Calculated properties

Mg3BN3 [#194], (20-21) facet by r²SCAN (remark: may be polar) → surface formation energy 1.37 J/m2
Al4Mo2O9 [#165], carriers: electrons by HSE06 with spin-orbit coupling where it matters, over all directions (remark: without spin-orbit coupling) → electron band mass 4.55 m0
MgInSbTe [#31] by r2SCAN+rVV10 → atomic volume 34.2 Å³ per atom
Hf6Ni7Ga16 [#225] by r²SCAN → heat of formation -0.49 eV atom⁻¹
Mg3HgAl4Se10 [#5] by HSE → theoretical band gap 2.80 eV
B7AsP6 [#146] by r²SCAN → total magnetic moment per atom 0.00 μ_B/atom
SmCuO2 [#166] by r²SCAN (remark: 4f moments left out) → total magnetic moment per atom 0.00 μ_B/atom
LiCuSi2B12 [C2/m] by r²SCAN → total magnetic moment per atom 0.00 μ_B/atom
Tl3AgI4 [#59], interstitial hydrogen (H_i) by the study of a defect in DD-RSH-CAM (with r2SCAN+rVV10's lattice and size correction) → defect acceptor level above the VBM (DD-RSH-CAM) 1.95 eV, distance of the deepest charge transition level from the closer band edge, calculated with DD-RSH-CAM 1.41 eV, DD-RSH-CAM donor level of Hi below the conduction band minimum 1.41 eV, DD-RSH-CAM formation energy of H_i⁺ at the VBM referenced to H2 gas 0.26 eV
Pd6InSnB [#216], (111) facet, slab: large by BEEF-vdW, on RPBE's structures → H adsorption energy (BEEF-vdW) -0.33 eV, S adsorption energy (BEEF-vdW) -0.92 eV, ΔE_H* − ΔE_S* from BEEF-vdW 0.58 eV
ScRhTe [#216] by HSE → theoretical band gap 0.99 eV
chalcopyrite CdGeAs2 [I-42d] by r2SCAN+rVV10 → shear modulus 31 GPa, Young's modulus (Y) 80 GPa; vs measured: shear modulus 29.5 GPa, Young's modulus 74 GPa
ScPt5Ge [#123], (112) facet by r²SCAN → vacuum work function 5.09 eV
AlNbTe2 [#164] by GGA-PBEsol → mass density 6.81 g/cm3, E_compound − E_competing phases 361 meV atom⁻¹, total density of states (TDOS) at EF 0.30 per eV per atom
Ba15PbCu8W8O48 [#6] by r2SCAN+U → total magnetic moment per atom 0.00 μ_B/atom
TiNb2WSe2 [#12] by r²SCAN → theoretical band gap 0.00 eV
Sc2ZrO5 [C2/c] by r²SCAN → optical dielectric constant 4.36, frequency of the lowest-lying optic mode at the zone centre 123 cm-1, maximum zone-center phonon frequency with LO-TO splitting 786 cm-1
KNa3Ga4Te8 [P21] by r²SCAN → bulk elastic modulus 20 GPa
211 MAX phase Zr2AlC by GGA-PBEsol → atomic volume 17.0 Å³ per atom
SrCoAl4 [#51] by GGA-PBEsol → shear modulus 49 GPa, Young's modulus (Y) 118 GPa
Ga2TaSbO8 [#15] by r²SCAN → total magnetic moment per atom 0.00 μ_B/atom
TmAgS2 [Pnma] by r²SCAN → heat of formation -1.57 eV atom⁻¹
LaYSe3 [#62], nonmagnetic calculation by r2SCAN+rVV10 → theoretical band gap 0.85 eV
BaLaSc6Au8Ge8 [P3] by r²SCAN → shear modulus 41 GPa, Young's modulus (Y) 107 GPa